Computed values

TaMo₅ [P2/m], uniaxially strained by -2% along [100]
functional: r2SCAN
calculated band gap: 0.00 eV

Cu₂AgC₃N₃S₃ [Cm]
functional: PET-OMAD-S (machine-learned potential)
shear modulus (Hill average): 12.07 GPa
Young's modulus (Hill average): 33.22 GPa
highest zone-centre vibration of the computed cell: 2179 cm⁻¹
energy of mixing from CuCNS and AgCNS in the R3m structure: 2.000 meV/atom
Poisson's ratio (Hill average): 0.377
longitudinal speed of sound in a polycrystal: 4.414 km/s

CaO₂ [Pna2₁]
functional: r2SCAN
lattice constant a: 7.036 Å
lattice constant b: 3.581 Å
lattice constant c: 5.907 Å
density: 3.217 g/cm³
mean distance to the nearest neighbour: 1.783 Å
experiment: a = 7.103, b = 3.594, c = 5.926 Å (synchrotron powder X-ray diffraction, on the paper's own axes); CaO2 (I4/mmm): density = 3.23 g/cm³

LaZr₂Ga₂ [I4/mmm]
functional: r2SCAN
volume: 23.8 Å³ per atom

CsYSe₂ [R-3m]
functional: PBEsol
volume: 31.3 Å³ per atom

ordered TiSi₀.₅Sn₀.₅ [I-4m2]
functional: PET-OMat-S (machine-learned potential)
elastic constant C44: 51.78 GPa
Poisson's ratio (Hill average): 0.308
longitudinal speed of sound in a polycrystal: 5.643 km/s
transverse speed of sound in a polycrystal: 2.971 km/s
elastic Debye temperature: 383.7 K

Ag₂O₃ [Fdd2], uniaxially strained by -1.5% along [001]
functional: PBEsol
lowest optical phonon at the zone centre (negative if imaginary): 104.4 cm⁻¹

NiAuAg₂ [R3m]
functional: AM05
remark: doubtful: it includes the strain energy of another functional's geometry
formation energy: 0.11 eV per atom

Sc₄TiO₈ [C2/m], (010) plane strained biaxially by -1.5%
functional: HSE06
calculated smallest direct gap: 4.638 eV
energy relative to the unstrained cell: 4.725 meV/atom
mean in-plane stress, positive in tension: -4.227 GPa

ordered K₀.₅Na₀.₅MgAs [P4mm]
functional: PET-OMat-S (machine-learned potential)
formation energy: -0.64 eV per atom

Rh2O3(II)-type In₂O₃
functional: PBEsol
remark: doubtful
mean electronic relative permittivity: 5.431
long-wavelength refractive index (mean over directions): 2.330
experiment: In2O3 (Ia-3): electronic permittivity = 3.95, refractive index = 1.958

TlK₄CuO₂S [P4/mmm]
functional: PBEsol+U
volume: 26.2 Å³ per atom

ordered Rb₂PtSTe₀.₅Se₀.₅ [Cm]
functional: r2SCAN
remark: without LO-TO splitting
highest zone-center phonon frequency: 307 cm⁻¹

ordered Zn₀.₂₅Mg₀.₇₅S₀.₇₅Se₀.₂₅ [R3m], (11-20) plane strained biaxially by +1%
functional: AM05
calculated smallest direct gap: 2.101 eV

MoPd₂ [R-3m]
functional: EAM (force field)
volume: 15.7 Å³ per atom

Zr₃Zn [I4/mmm]
functional: LDA
calculated band gap: 0.00 eV

NiSe2 [P-3m1], -1.2% biaxial strain in the (0001) plane
functional: r2SCAN+D3(BJ)
lattice constant a: 3.499 Å
lattice constant c: 5.039 Å
density: 6.735 g/cm³
mean distance to the nearest neighbour: 2.368 Å
shortest distance from Ni to its first shell of neighbours: 2.368 Å
longest distance from Ni to its first shell of neighbours: 2.368 Å
experiment: unstrained NiSe2 (Pa-3): density = 6.7948 g/cm³ (300 K)

Ag₈Al [I4/mmm], (110) plane strained biaxially by -1.5%
functional: mBEEF
density of states within about 0.2 eV of the Fermi level: 0.265 states/eV per atom

PtSbTe [Pmn2₁]
functional: PBEsol
lowest optical phonon at the zone centre (negative if imaginary): 59.75 cm⁻¹
electron-phonon coupling constant λ: 0.534
electrons' mean free path at 300 K: 5.710 nm

TaIr₂Cu [I4/mmm], (001) plane strained biaxially by -1.6%
functional: r2SCAN
lattice constant a: 3.947 Å
lattice constant c: 7.342 Å
density: 18.26 g/cm³
mean distance to the nearest neighbour: 2.695 Å
shortest distance from Ir to its first shell of neighbours: 2.695 Å
longest distance from Ir to its first shell of neighbours: 2.791 Å

alpha-SnSe [Pnma]
functional: BEEF-vdW
formation energy: -0.47 eV per atom
experiment: formation enthalpy = -88.6 kJ/mol

GdIr₂Ga₂ [I4/mmm], uniaxially strained by +2% along [001]
functional: HSE06
remark: without LO-TO splitting
highest zone-center phonon frequency: 258 cm⁻¹

ordered ZnSe₀.₈Te₀.₂ [Imm2]
functional: LDA
remark: doubtful: it includes the strain energy of another functional's geometry
formation energy: -0.59 eV per atom

SrAu₂CuGe [Imm2]
functional: r2SCAN
density of states within about 0.2 eV of the Fermi level: 0.386 states/eV per atom
Drude plasma energy (mean over directions): 4.757 eV
resistivity times mean free path, ρλ (mean over directions): 15.98 10⁻¹⁶ Ω m²

TaHf₂AlB₈ [P6/mmm], lattice fixed to that of TaNb₂AlB₈
functional: r2SCAN
resistivity from phonons at 300 K (in the basal plane): 10.62 μΩ cm
resistivity from phonons at 300 K (along c): 15.62 μΩ cm
electron-phonon coupling constant λ: 0.322
electrons' mean free path at 300 K: 14.86 nm

Ba2Au2Sn [Immm], +3% biaxial strain in the (100) plane, other dimensions held
functional: r2SCAN+SOC
density of states within about 0.2 eV of the Fermi level: 0.310 states/eV per atom
energy relative to the unstrained cell: 15.41 meV/atom
mean in-plane stress, positive in tension: 2.549 GPa

antiperovskite Co₃MgC [Pm-3m]
functional: PBEsol
remark: without LO-TO splitting
highest zone-center phonon frequency: 622 cm⁻¹

IrPt₃ [I4/mmm]
functional: r2SCAN
lattice constant a: 3.927 Å
lattice constant c: 7.782 Å
density: 21.51 g/cm³
mean distance to the nearest neighbour: 2.764 Å

ordered BeZnS₀.₅Te₁.₅ [Pmm2]
functional: PBEsol
mean electron effective mass: 0.31 electron masses

NbPt [Pmma]
functional: PBEsol
volume: 15.9 Å³ per atom

Li₂YSbTe₄ [P2/m]
functional: LDA
remark: doubtful
mean electron effective mass: 0.26 electron masses

TiN, (111) plane strained biaxially by +1.2%
functional: PBEsol
resistivity from phonons at 300 K (in the basal plane): 15.64 μΩ cm
resistivity from phonons at 300 K (along c): 14.87 μΩ cm
electron-phonon coupling constant λ: 0.701
electrons' mean free path at 300 K: 4.041 nm
experiment: unstrained TiN (NaCl type, Fm-3m): resistivity = 22 μΩ cm; unstrained TiN (face-centred cubic, Fm-3m): resistivity = 25 μΩ cm (298 K)